Calculated properties

LiCoTiO4 (space group Imma) was studied in r2SCAN+U, where its net moment equals 0.00 μB/atom. Sr$_2$CaBr$_6$ (space group R$\bar{3}$, rhombohedral) was studied in r2SCAN+rVV10, where its net moment equals 0.00 μB/atom. Within r2SCAN+U, Ba$_2$FeO$_3$Br (space group P4/nmm, tetragonal) is found to have a net moment of 0.00 μB/atom. Within r2SCAN, Y$_2$CBr (space group P6$_3$/mmc, hexagonal) is found to have a net moment of 0.00 μB/atom. Within r2SCAN+rVV10, Li$_2$CoBr$_4$ (space group Cmmm, orthorhombic) is found to have a net moment of 0.43 μB/atom. Rb2Tl7Cl9 (space group Amm2) was studied in r2SCAN+rVV10, where its net moment equals 0.00 μB/atom. Ca3La3Tl2N2 (space group Cmmm) was studied in PBE, where its net moment equals 0.00 μB/atom. Within HSE06, CsAgAuSb (space group P3$_2$12, trigonal) is found to have a net moment of 0.00 μB/atom. NaPd$_2$InO$_6$ (space group Cmcm, orthorhombic) was studied in r2SCAN, where its net moment equals 0.00 μB/atom. La$_3$Au$_3$As$_4$ (space group I$\bar{4}$3d, cubic) was studied in r2SCAN+rVV10, where its net moment equals 0.00 μB/atom. Ti$_2$RuOs$_3$Ge$_2$ (space group P4/nmm, tetragonal) was studied in r2SCAN, where its net moment equals 0.00 μB/atom. Within r2SCAN, Rb$_2$TlPdCl$_5$ (space group P4/nmm, tetragonal) is found to have a net moment of 0.00 μB/atom. Within optB86b-vdW, YTi$_3$Se (space group P4/nmm, tetragonal) is found to have a net moment of 0.00 μB/atom. YV6Ge6 (space group P6/mmm) was studied in r2SCAN, where its net moment equals 0.00 μB/atom. Within r2SCAN, MnCrMoO$_6$ (space group P4$_2$nm, tetragonal) is found to have a net moment of 0.00 μB/atom. Within r2SCAN, MnPdGa$_4$ (space group I4/mmm, tetragonal) is found to have a net moment of 0.00 μB/atom. Within r2SCAN, Ti$_2$CdB$_2$ (space group P$\bar{6}$m2, hexagonal) is found to have a net moment of 0.00 μB/atom. CsBeCl$_3$ (space group R$\bar{3}$c, rhombohedral) was studied in r2SCAN+rVV10, where its net moment equals 0.00 μB/atom. Within r2SCAN, SrMgMn$_2$Sn$_2$ (space group P4/nmm, tetragonal) is found to have a net moment of 0.00 μB/atom. Within PBE, BeAl$_2$C$_2$ (space group P6$_3$mc, hexagonal) is found to have a net moment of 0.00 μB/atom. Within r2SCAN+rVV10, Cs$_2$Sn$_2$O$_3$ (space group R$\bar{3}$m, rhombohedral) is found to have a net moment of 0.00 μB/atom. Within r2SCAN, Lu$_2$NbO$_5$(OH) (space group P$\bar{1}$, triclinic) is found to have a net moment of 0.00 μB/atom. Cs2AgPdCl5 (space group P4/mmm) was studied in r2SCAN, where its net moment equals 0.00 μB/atom. Cs$_3$Au$_2$F$_9$ (space group C2/m, monoclinic) was studied in r2SCAN, where its net moment equals 0.00 μB/atom. trippkeite CuAs$_2$O$_4$ was studied in r2SCAN+rVV10 (remark: the magnetic order is undecided), where its net moment equals 0.14 μB/atom. As measured, it has a saturation moment per atom of 0.15 μB (tetragonal trippkeite (schafarzikite type), 1.85 K, SQUID magnetization). MnSbO$_4$ (space group P2$_1$/c, monoclinic) was studied in r2SCAN+U (remark: the magnetic order is undecided), where its net moment equals 0.67 μB/atom. LiAlTe$_2$ (space group P4$_1$2$_1$2, tetragonal) was studied in r2SCAN+rVV10, where its net moment equals 0.00 μB/atom. Within r2SCAN+rVV10, SO$_3$ (space group Pna2$_1$, orthorhombic) is found to have a net moment of 0.00 μB/atom. Within r2SCAN, La4PbBi (space group I4mm) is found to have a net moment of 0.46 μB/atom. Li5SiP3 (space group Imm2) was studied in r2SCAN, where its net moment equals 0.00 μB/atom. Within r2SCAN, Tl2Hf(BO3)2 (space group R-3m) is found to have a net moment of 0.00 μB/atom. Within r2SCAN, ZnIn$_2$SnN$_4$ (space group P$\bar{4}$2m, tetragonal) is found to have a net moment of 0.00 μB/atom.